Simulation summary

[SevenNet-l3i5 (machine-learned potential)] CdZn4SeTe4 (space group Imm2) (remark: without LO-TO splitting): highest-frequency Γ mode without LO–TO splitting = 195 cm⁻¹
[DFT-PBEsol] Ti2CoPd (space group P4/mmm) (remark: without LO-TO splitting): highest-frequency Γ mode without LO–TO splitting = 278 cm⁻¹
[DFT-PBEsol] ZnCu2O3 (space group Cmmm) (remark: without LO-TO splitting): highest-frequency Γ mode without LO–TO splitting = 698 cm⁻¹
[PET-OMat-S (machine-learned potential)] Co5Pt4 (space group I4/mmm) (remark: without LO-TO splitting): highest-frequency Γ mode without LO–TO splitting = 246 cm⁻¹
[DFT-PBEsol] Au7Cu2 (space group P-31m) (remark: without LO-TO splitting): highest-frequency Γ mode without LO–TO splitting = 177 cm⁻¹
[DFT-HSE06] Ti2V2C3N (space group R-3m) (remark: without LO-TO splitting): highest-frequency Γ mode without LO–TO splitting = 750 cm⁻¹
[DFT-PBEsol] ScCu4Cd (space group F-43m) (remark: without LO-TO splitting): highest-frequency Γ mode without LO–TO splitting = 315 cm⁻¹
[PET-OMat-S (machine-learned potential)] Pd4Cu2InGa (space group I4/mmm) (remark: without LO-TO splitting): highest-frequency Γ mode without LO–TO splitting = 233 cm⁻¹
[SevenNet-l3i5 (machine-learned potential)] PrLi2In (space group Fm-3m) (remark: without LO-TO splitting): highest-frequency Γ mode without LO–TO splitting = 288 cm⁻¹
[rVV10] C6H18Si2Po (space group C2/c) (remark: without LO-TO splitting): highest-frequency Γ mode without LO–TO splitting = 3034 cm⁻¹
[SevenNet-l3i5 (machine-learned potential)] ScAlTa2O8 (space group I-4) (remark: without LO-TO splitting): highest-frequency Γ mode without LO–TO splitting = 790 cm⁻¹
[PET-OMAD-S (machine-learned potential)] ZnGeN2 (space group R-3m) (remark: without LO-TO splitting): highest-frequency Γ mode without LO–TO splitting = 882 cm⁻¹; vs observed: ZnGeN2 (Pna21): highest zone-centre phonon = 785.9 cm⁻¹ (single crystal, polarized micro-Raman)
[MACE-MPA-0 (machine-learned potential)] AlNiO3 (space group R3c) (remark: without LO-TO splitting): highest-frequency Γ mode without LO–TO splitting = 604 cm⁻¹
[CHGNet 0.3.0 (machine-learned potential)] BaGeV2O8 (space group P-3m1) (remark: without LO-TO splitting): highest-frequency Γ mode without LO–TO splitting = 901 cm⁻¹
[SevenNet-0 (machine-learned potential)] SrRhH6 (space group R-3m) (remark: without LO-TO splitting): highest-frequency Γ mode without LO–TO splitting = 1830 cm⁻¹
[EAM (force field)] WTa3Co7Cu (space group P3m1) (remark: without LO-TO splitting): highest-frequency Γ mode without LO–TO splitting = 406 cm⁻¹